| formula | symmetry | system | lab value | theory | remark | result |
|---|---|---|---|---|---|---|
| PtCu6Zn | P4/mmm | - | - | HSEsol | - | DOS near E_F (about ±0.4 eV) 0.202 states/eV per atom |
| CuInSc | P63/mmc | Nb on the Sc site (NbSc), 1 in 12 | - | r2SCAN+SOC | - | DOS near E_F (about ±0.4 eV) 0.577 states/eV per atom |
| Rh7Ru5 | P2/m | Pd on the Rh site (PdRh) (next to 5 Rh and 7 Ru), 1 in 14 | - | DFT-r2SCAN | - | DOS near E_F (about ±0.4 eV) 1.030 states/eV per atom |
| NiAs-type aluminum monophosphide | P63/mmc | Ge on the P site (GeP), 1 in 24 | - | DFT-HSE06 | doubtful: it includes the strain energy of another functional's geometry | ΔE_sub 1.95 eV |
| ordered Ba0.5Sr1.5Au3 | Amm2 | - | - | DFT-r2SCAN | - | D_calc 9.281 g/cm3; avg. NN distance r_NN 2.988 angstrom; length of lattice vector a 4.662 angstrom; unit-cell parameter b 4.138 angstrom; unit-cell parameter c 29.35 angstrom; average distance from Ba to its 7 nearest neighbors 3.288 angstrom |
| Sn4Sr | Cmcm | - | volume = 28.32 Å³/atom (293 K, diffraction) | DFT-r2SCAN | - | volume 29.0 A^3/atom |
| MnTiW2 | P4/nmm | - | - | DFT-HSE06 | doubtful: it includes the strain energy of another functional's geometry | formation energy from the elements 0.31 eV per atom |
| (100) ordered Hg0.2Zn0.8Te surface | Imm2 | 4.3 Å film | - | DFT-PBEsol | - | ionization potential 5.29 eV |